* KLiSO in P3m1, #156: PBE formation energy per atom -1.01 eV per atom
* MgAl2O4 in I4/mmm: rigid-ion Morse (force field) atomic volume 9.8 Å^3/atom [experimental value: MgAl2O4 (Fd-3m): volume = 9.45 Å³/atom (diffraction)]